## PdCo2Si6 (space group P-3m1), -4.5% biaxial strain in the (10-10) plane
DFT-LDA results
density of electronic states g(E) within roughly 0.2 eV on either side of the Fermi level: 0.247 states/eV per atom
E_strained − E_unstrained: 32.71 meV/atom
average in-plane stress (tensile positive): -9.738 GPa

## defect chalcopyrite zinc selenogallate (space group I-4), +2% biaxial strain in the (001) plane
GGA-PBE results
theoretical band-gap energy: 1.30 eV
measured: unstrained ZnGa2Se4 (defect chalcopyrite, I-4): band gap 2.2 eV (298 K, approximate)

## MnSe (space group P63/mmc)
PET-OMat-S (machine-learned potential) results
remark: not the ground state
lowest zone-center optical phonon frequency (negative if imaginary): 127.2 1/cm

## WCr3O8 (space group Cmmm), -1.6% biaxial strain in the (001) plane
GGA-PBEsol results
density of electronic states g(E) within roughly 0.4 eV on either side of the Fermi level: 0.289 states/eV per atom
spin polarisation in the vicinity of the Fermi level: 71.83 %
largest atomic spin magnetic moment: 2.496 μB
average in-plane stress (tensile positive): -6.589 GPa

## cubic perovskite barium zirconium oxide, -1% biaxial strain in the (110) plane
rigid-ion Morse (force field) results
average volume per atom: 14.6 Å³/atom
measured: unstrained BaZrO3 (Pm-3m): volume 14.73 Å³/atom (diffraction)

## WTaO4 (space group P-6m2)
r²SCAN results
density of electronic states g(E) within roughly 0.2 eV on either side of the Fermi level: 0.489 states/eV per atom

## ordered In1.5Ga0.5O3 (space group R3), -1.2% biaxial strain in the (0001) plane
PET-OMAD-S (machine-learned potential) results
average volume per atom: 11.8 Å³/atom

## tantalum(III) nitride (space group P63mc)
GGA-PBEsol results
remark: doubtful
mean Fermi speed: 3.214 10⁵ m/s

## Mo (space group Im-3m)
CHGNet 0.3.0 (machine-learned potential) results
polycrystalline shear modulus in the Voigt-Reuss-Hill approximation: 48.15 GPa
aggregate Young's modulus Y (VRH): 136.9 GPa
single-crystal elastic constant C11: 366.6 GPa
single-crystal elastic constant C12: 254.4 GPa
single-crystal elastic constant C44: 43.47 GPa
ν_H: 0.422
measured: shear modulus 125 GPa (polycrystal, 293 K), Young's modulus 343 GPa (298 K, wire), C11 464 GPa (bcc), C12 176 GPa (bcc, single crystal, 298 K), C44 110 GPa (bcc, single crystal, 298 K), Poisson's ratio 0.307

## YScTa2O8 (space group C2), +1.5% biaxial strain in the (001) plane
GGA-PBE results
average volume per atom: 12.1 Å³/atom

## TlI-type stannous sulfide, +1.6% uniaxial strain along [001], other dimensions held
rev-vdW-DF2 results
remark: without LO-TO splitting
top zone-centre optical mode: 235 1/cm

## Ag5Cl3I2 (space group Immm), +3% biaxial strain in the (001) plane
GGA-PBE results
remark: doubtful
directional harmonic mean hole mass ⟨1/m_h*⟩⁻¹: 0.637 m0

## LiCu3Al4O8 (space group C2), -1.5% biaxial strain in the (010) plane, other dimensions held
GGA-PBEsol results
m_e*: 0.62 m0

## Sr2HfLaO6 (space group Fm-3m)
revPBE results
density of electronic states g(E) within roughly 0.2 eV on either side of the Fermi level: 0.734 states/eV per atom

## ordered Ga0.5Al1.5O3 (space group R-3), R-3 order with 12% unlike pairs
revTPSS results
remark: doubtful: it includes the strain energy of another functional's geometry
E_form: -2.79 eV atom⁻¹

## K5AuCSe (space group R3m)
GGA-PBE results
remark: doubtful
average volume per atom: 40.7 Å³/atom

## NbWCr2N2 (space group P4mm)
PET-OMat-S (machine-learned potential) results
average volume per atom: 11.0 Å³/atom

## ordered Hf0.5Zr0.5Se2 (space group R-3m)
r2SCAN+rVV10 results
average volume per atom: 21.9 Å³/atom

## CoPdGe (space group P4/nmm)
PET-OMat-S (machine-learned potential) results
polycrystalline shear modulus in the Voigt-Reuss-Hill approximation: 46.76 GPa
aggregate Young's modulus Y (VRH): 127.6 GPa
single-crystal elastic constant C11: 189.4 GPa
single-crystal elastic constant C12: 121.1 GPa
single-crystal elastic constant C13: 140.0 GPa
single-crystal elastic constant C33: 262.4 GPa

## RuAl2 (space group Fddd), -2% uniaxial strain along [100]
PET-MAD-S 1.6 (machine-learned potential) results
remark: without LO-TO splitting
top zone-centre optical mode: 476 1/cm

## ordered W0.75Mo0.25STe (space group Pm)
DFT-LDA results
E_form: -0.44 eV atom⁻¹

## Y3NiAlS7 (space group P63), spins ferromagnetic
HSE results
largest atomic spin magnetic moment: 1.478 μB

## t-zirconium oxide, -1.2% biaxial strain in the (110) plane
GGA-PBE results
remark: doubtful
directional harmonic mean hole mass ⟨1/m_h*⟩⁻¹: 1.488 m0

## InTe, sheet
MACE-MPA-0 (machine-learned potential) results
remark: without LO-TO splitting
top zone-centre optical mode: 191 1/cm

## ordered AlAs0.4Sb0.6 (space group I-4m2), +1.5% biaxial strain in the (001) plane
GGA-PBEsol results
lowest zone-center optical phonon frequency (negative if imaginary): 53.85 1/cm

## MoSSe, 2D form
GGA-PBEsol results
remark: doubtful
electron affinity (EA): 3.63 eV

## K3LaI6 (space group Fm-3m)
vdW-DF-cx results
average volume per atom: 51.9 Å³/atom

## CoPt2Cu2 (space group R3m), +3% uniaxial strain along [11-20]
PET-OMat-S (machine-learned potential) results
E_strained − E_unstrained: 7.639 meV/atom
σ_uniaxial (tensile > 0): 5.712 GPa

## MgZnO2 (space group R-3m), -1% biaxial strain in the (0001) plane
RPBE results
directional harmonic mean hole mass ⟨1/m_h*⟩⁻¹: 1.227 m0
E_strained − E_unstrained: 1.990 meV/atom
average in-plane stress (tensile positive): -3.388 GPa

## titanium(IV) oxide (space group P3221), -1.5% biaxial strain in the (0001) plane
GGA-PBEsol results
E_strained − E_unstrained: 1.972 meV/atom
average in-plane stress (tensile positive): -0.977 GPa

## Li6BiAs (space group P4/mmm)
GGA-PBE results
single-crystal elastic constant C13: 25.26 GPa
single-crystal elastic constant C33: 47.67 GPa
single-crystal elastic constant C44: 45.66 GPa
ν_H: 0.187
polycrystalline longitudinal elastic wave velocity v_l: 4.078 km/s
speed of sound (shear waves, polycrystal): 2.531 km/s

## YScAlN3 (space group P3m1), -1.6% biaxial strain in the (10-10) plane
mBJ results
theoretical band-gap energy: 1.19 eV